First-principles data

Crystal  Symmetry  Case  Theory  Remark  Result  experimental value
Cd5Se3Te2  Imm2  -  evGW@r2SCAN  -  calculated band gap 1.40 eV  CdSe0.6Te0.4 (hexagonal, P63mc): band gap 1.55 eV (film, optical absorption)
La2AuGe  Fm-3m  -  DFT-PBEsol  -  E_f -0.74 eV per atom  -
half-Heusler TiPtGe  F-43m  -0.75% uniaxial strain along [110]  DFT-HSE06  -  calculated lowest direct bandgap 2.527 eV  -
Rb2LiBiCl6  Fm-3m  -  DFT-HSE06  -  calculated lowest direct bandgap 4.965 eV  -
CdHg2MgS4  Cm, monoclinic  -  DFT-HSE06  -  calculated lowest direct bandgap 1.600 eV  -
V6Ga2C  Immm  -  DFT (LDA)  doubtful: it includes the strain energy of another functional's geometry  E_f -0.31 eV per atom  -
CsRb2MgCl5  Immm, orthorhombic  -  DFT-r2SCAN  -  cell volume per atom 31.8 A^3/atom  -
MgVO2  C2/m, monoclinic  +2% uniaxial strain along [100]  mBJ  -  maximum atom-resolved spin moment 2.616 μ_B  -
Ti2WNi  Fm-3m, cubic  -  EAM (force field)  -  Voigt–Reuss–Hill shear modulus 47.14 GPa; Young's modulus (Voigt–Reuss–Hill average) 128.5 GPa; elastic tensor component C11 181.5 GPa; elastic tensor component C12 143.9 GPa; elastic tensor component C44 85.76 GPa; Poisson's ratio νH in the Hill approximation 0.363  -
FeTaF6  Fm-3m, cubic  -2% uniaxial strain along [001]  DFT-r2SCAN  doubtful: the run may have ended in a false, metastable or unconverged electronic or spin state  lowest optical phonon frequency at Γ (imaginary shown as negative) -903.4 cm⁻¹  -
Zr6Al2P  P-62m  -  rMS-RPBEl  -  D(E) averaged from about 0.2 eV below to about 0.2 eV above EF 1.000 states/eV per atom  -
Cd3SnSeTe3  P4/mmm  -  DFT-HSE06  -  D(E) averaged from about 0.2 eV below to about 0.2 eV above EF 0.170 states/eV per atom  -
Na2PdS2  Cmc21, orthorhombic  -  DFT-r2SCAN  -  E_f -1.01 eV per atom  -
Ca2H2BrI  P4mm, tetragonal  on the lattice of Sr2H2BrI  DFT-r2SCAN  without LO-TO splitting  highest Γ-point phonon frequency 927 cm⁻¹  -
211 MAX phase Zr2AlC  -  -  DFT-PBEsol  -  phonon contribution to the basal-plane electrical resistivity at 300 K 14.43 μΩ·cm; c-axis resistivity due to electron-phonon scattering at 300 K 60.94 μΩ·cm; λ 0.242; mean free path le of conduction electrons at 300 K 10.22 nm  -
KAgZn3S2O2  Cm  -  DFT-PBEsol  -  calculated band gap 0.86 eV  -